Simulation summary

formula & space group & system & expt. & functional & remark & result \\
\hline
Pt3Ge2Si2 & #2 & In replacing Ge, 1/10 substitution & - & DFT-PBEsol & - & near-Fermi-level density of states (DOS, window half-width ≈ 0.4 eV) 0.315 states/eV per atom \\
Au2Mg4Ca & #136 & (001) slab, 8.9 Å thick & - & DFT-PBEsol & - & WF 3.58 eV \\
FeCuCa2O3S & - & thin film exposing the (100) face, thickness ≈ 8 Å, Mn substituted for the outermost Fe & - & DFT-r2SCAN & - & largest atomic spin magnetic moment 3.805 Bohr magnetons \\
AgNbHf2 & #123 & - & - & SevenNet-l3i5 (machine-learned potential) & doubtful: it relaxed to a cell whose proportions differ from the given one's by over 8% & average volume per atom 20.1 Å^3/atom \\
Pb6S5Te & #10 & - & - & r2SCAN+rVV10 & doubtful & CBM effective mass 0.16 m_e \\
ThCs2I6 & - & thin film exposing the (111) face, around 14 Å in thickness, indices relative to the ordered structure's axes, outermost I exchanged for Br & - & HSE12 & - & calculated band gap Eg 4.66 eV \\
CdAlBiTe & Cm & - & - & DFT-r2SCAN & - & bulk modulus B 42 GPa \\
Ni6CoSb & #123 & neutral vacancy on the Ni sublattice (next to 8 Ni and 4 Sb), 32-atom supercell, elemental reference states & - & PET-OMat-S (machine-learned potential) & - & formation energy E_f 0.26 eV \\
Pb2HfRuO6 & I4/m & (100) surface, 5.6 Å film & - & DFT-r2SCAN & doubtful: the run may have ended in a false, metastable or unconverged electronic or spin state & net magnetic moment μ 0.00 μB per atom \\
β-TaNO & #14 & (100) slab, 4.9 Å thick & - & DFT-r2SCAN & - & EA 5.40 eV \\
RbAgAu2Se2 & C2/m & - & - & PET-OMat-S+D3(BJ) (machine-learned potential) & doubtful: it relaxed to a cell whose proportions differ from the given one's by over 8% & bulk modulus B 17 GPa \\
Y5S6 & C2/m & neutral Y vacancy (site 2 of 3), 33-atom cell, S-rich & - & r2SCAN+SOC & doubtful: it includes the strain energy of another functional's geometry & formation energy E_f -3.01 eV \\
WB & #15 & Br replacing B, 1/14 substitution & - & SevenNet-l3i5 (machine-learned potential) & - & ΔE_sub 5.59 eV \\
ordered BaSn0.75Ge2.25 & #8 & - & - & DFT-r2SCAN & - & near-Fermi-level density of states (DOS, window half-width ≈ 0.4 eV) 0.392 states/eV per atom \\
InAs & #136 & - & InAs (F-43m): volume = 27.79 Å³/atom (diffraction) & DFT-PBEsol & - & average volume per atom 29.8 Å^3/atom \\
In4MnCaSe8 & #160 & S replacing Se (next to 4 In), 1/16 substitution & - & DFT-r2SCAN & - & near-Fermi-level density of states (DOS, window half-width ≈ 0.4 eV) 0.118 states/eV per atom; spin polarization near the Fermi level 90.05 %; M_tot per cell 9.91 Bohr magnetons; largest atomic spin magnetic moment 4.483 Bohr magnetons \\
Sc3GeN & #127 & (100) slab, 12.2 Å thick & - & optB88-vdW & doubtful: it includes the strain energy of another functional's geometry & surface formation energy 1.54 J m-2 \\
AlB6N7 & #5 & Si replacing B (site 3 of 3), 1/24 substitution & - & DFT-PBEsol & doubtful: the cell isn't fully relaxed & ΔE_sub 3.53 eV \\
Bi3Hf2Sb3 & #8 & - & - & HISS & - & calculated band gap Eg 0.00 eV \\
In4AlN2As3 & Cm & Sn substituting for In (next to 4 As), 1 in 12 & - & r2SCAN+SOC & doubtful: it includes the strain energy of another functional's geometry & ΔE_sub 0.40 eV \\
CoLaC & #14 & (001) slab, 11.1 Å thick & - & DFT-r2SCAN & - & avg. NN distance rNN 2.124 angstrom; z_max − z_min of the slab's atomic positions 9.895 angstrom; closest atom–atom distance 1.810 angstrom \\
Al2BAs3 & #44 & - & - & DFT (LDA) & - & calculated minimum direct energy gap 1.066 eV \\
ordered Ta0.5Nb0.5W & #225 & neutral vacancy on the Ta sublattice, 32-atom supercell & - & DFT-HSE06 & - & near-Fermi-level density of states (DOS, window half-width ≈ 0.4 eV) 0.621 states/eV per atom \\
Pt2CoRh & #166 & - & - & DFT-PBEsol & - & unit-cell parameter a 2.700 angstrom; unit cell dimension c 26.02 angstrom; D_calc 16.75 g/cc; avg. NN distance rNN 2.620 angstrom; closest atom–atom distance 2.594 angstrom \\
Ni3PdPtFe5 & #38 & (010) slab, 3.6 Å thick & - & DFT-r2SCAN & - & net magnetic moment μ 1.89 μB per atom \\
ordered BaIn0.25Ga0.75Bi & #156 & - & - & DFT-PBEsol & doubtful: the gap is so narrow that the bands may be inverted & CBM effective mass 0.38 m_e \\
Pd & - & (111) slab, 8.9 Å thick & work function = 5.55 eV ((111) face) & optB88-vdW & - & WF 5.40 eV \\
NbVO4 & #12 & (001) slab, 18.7 Å thick & - & DFT-r2SCAN & - & largest atomic spin magnetic moment 1.553 Bohr magnetons \\
FeAgCs2Cl6 & #225 & neutral vacancy on the Cl sublattice, 40-atom supercell & - & DFT-r2SCAN & not the ground state; doubtful: the run may have ended in a false, metastable or unconverged electronic or spin state & largest atomic spin magnetic moment 3.992 Bohr magnetons \\
Mn2Ba2As2O & #12 & Cl replacing O, 1/4 substitution & - & DFT-HSE06 & - & calculated largest energy gap near the Fermi level 1.550 eV; calculated ε(lowest unoccupied) − ε(highest occupied) 0.000 eV \\
WNbTa4P6 & #44 & neutral Nb-on-Ta antisite (site 2 of 4), 36-atom supercell, elemental reference states & - & r2SCAN+D3(BJ) & - & formation energy E_f -0.17 eV \\
Cu3Ag7 & #166 & neutral vacancy on the Cu sublattice (12-fold site), 40-atom supercell & - & DFT-r2SCAN & - & near-Fermi-level density of states (DOS, window half-width ≈ 0.4 eV) 0.272 states/eV per atom \\